Nb9Mn2Ge8 (Pnma): calculated and measured properties

Volume. Calculations give 16.41 Å³/atom with r2SCAN. Measurements give 16.22 Å³/atom (diffraction).